Simulation summary

| compound | space group | method | shear modulus [GPa] | Young's modulus [GPa] | experimental value |
|---|---|---|---|---|---|
| tetragonal CaZr<sub>2</sub>Rh<sub>3</sub> | P4/mmm, no. 123 | r²SCAN | 43 | 115 | - |
| GaNi2Dy | Pmma | r²SCAN | 52 | 135 | - |
| AlB2-type ScB2 | P6/mmm | r²SCAN | 204 | 455 | Young's modulus 480 GPa (experiment quoted from Levchenko et al.) |
| LaCuO3 | Pm-3m | r²SCAN+U | 111 | 278 | - |
| hexagonal Sc<sub>3</sub>SeS<sub>2</sub> | P6<sub>3</sub>/mmc, no. 194 | GGA-PBEsol | 54 | 138 | - |
| tetragonal Ag<sub>2</sub>GaAlS<sub>4</sub> | I-4, no. 82 | r²SCAN | 20 | 55 | - |
| tetragonal MgGeAs<sub>2</sub> | I-42d, no. 122 | r²SCAN | 29 | 76 | - |
| monoclinic Bi<sub>3</sub>SbS<sub>6</sub> | P2<sub>1</sub>/m, no. 11 | r²SCAN+rVV10 | 12 | 31 | - |
| trigonal Ce<sub>2</sub>ZrO<sub>6</sub> | P-3m1, no. 164 | r²SCAN+rVV10 | 91 | 238 | - |
| Al10Ru2Pr | Cmcm | r²SCAN | 78 | 193 | - |
| hexagonal Ta<sub>2</sub>CuGa<sub>3</sub> | P6<sub>3</sub>/mmc, no. 194 | r²SCAN | 111 | 276 | - |
| orthorhombic FeGaAl | Pmmm, no. 47 | r²SCAN | 72 | 177 | - |
| tetragonal KCuTe<sub>2</sub> | P4/nmm, no. 129 | r²SCAN | 12 | 32 | - |
| monoclinic SrCa<sub>3</sub>Si<sub>2</sub> | P2<sub>1</sub>/m, no. 11 | r²SCAN | 25 | 61 | - |
| orthorhombic ScRuB<sub>4</sub> | Cmmm, no. 65 | r²SCAN | 185 | 443 | - |
| tetragonal Cu<sub>2</sub>MgGeSe<sub>4</sub> | I-42m, no. 121 | r²SCAN+rVV10 | 24 | 65 | - |
| ThNCl | P4/nmm | r²SCAN+rVV10 | 48 | 124 | - |
| rhombohedral HfZr<sub>3</sub>N<sub>4</sub> | R-3m, no. 166 | r²SCAN | 160 | 401 | - |
| orthorhombic LiNiAsO<sub>4</sub> | Imma, no. 74 | r²SCAN+U | 79 | 202 | - |
| ScZrN2 | P4/mmm | r²SCAN | 180 | 432 | - |
| Ca3GaAs3 | Pnma | r²SCAN | 32 | 80 | - |
| tetragonal PbGe<sub>3</sub> | P-4m2, no. 115 | r²SCAN+rVV10 | 33 | 82 | - |
| trigonal SrPb<sub>2</sub>(BO<sub>3</sub>)<sub>2</sub> | P-3, no. 147 | r²SCAN+rVV10 | 17 | 43 | - |
| hexagonal NiNb<sub>3</sub>S<sub>6</sub> | P6<sub>3</sub>22, no. 182 | r²SCAN | 63 | 153 | - |